When silicon diselenide (R3, rhombohedral) is calculated with DFT (r2SCAN), the atomic volume is 29.3 A^3/atom. Experiment gives SiSe2 (Ibam) a volume of 28.25 Å³/atom (diffraction).

When B1 Mg1 Na1 O3 (C2/c, monoclinic) is calculated with DFT (r2SCAN), the atomic volume is 9.9 A^3/atom. When it is measured, the volume is 10.02 Å³/atom (295 K, diffraction).

When RhAs2 (P21/c) is calculated with r2SCAN+rVV10, the atomic volume is 17.3 A^3/atom.

We ran r2SCAN+rVV10 on magnesium indium chloride (MgInCl3) (R-3c, rhombohedral) and found that its atomic volume is 24.0 A^3/atom.

When RbLiCl2 (P4/nmm) is calculated with r2SCAN+rVV10, the atomic volume is 25.3 A^3/atom.

We ran DFT (r2SCAN) on lanthanum aluminum sulfide (LaAl3S6) (R3, rhombohedral) and found that its atomic volume is 22.4 A^3/atom.

When lead tin fluoride (Pb2SnF6) (Aem2, orthorhombic) is calculated with DFT (r2SCAN), the atomic volume is 17.1 A^3/atom.

We ran DFT-PBEsol on C1 F1 La2 (P-3m1, trigonal) and found that its atomic volume is 21.4 A^3/atom.